First-principles data

- SrThBr6 in C2/m: optB86b-vdW (remark: doubtful) electron effective mass 8.72 m_0
- SrCaRu2P2 in Imma: GGA-PBEsol average volume per atom 22 Å³ per atom
- ZrAl2Si in I-4m2: GGA-PBEsol ab-plane electron-phonon resistivity at 300 K 24.99 μΩ-cm, c-axis resistivity due to electron-phonon scattering at 300 K 54.07 μΩ-cm, λe-ph 0.228, electron mean free path at 300 K 13.00 nm
- ScHf3Zr2 in P-62m: rev-vdW-DF2 N(E) within ~0.2 eV of EF 0.677 states/eV per atom
- CsLiSnBr6 in P312: HSE heat of formation -1.3 eV atom⁻¹
- caesium hexafluorozirconate (Cs2ZrF6) in P-3m1: vdW-DF-C09 average volume per atom 19 Å³ per atom; vs observed: volume = 19.81 Å³/atom (diffraction)
- Mn2CSb in P63/mmc, in the Nb2CSb lattice: HSE N(E) within ~0.2 eV of EF 0.373 states/eV per atom, spin polarization ratio near the Fermi energy 39.12 %, maximum atom-resolved spin moment 4.017 μ_B
- Rb2In2PbSn in P4mm, shear strain of +3.6% between the [001] and [110] directions: HSE (remark: doubtful) N(E) within ~0.2 eV of EF 0.162 states/eV per atom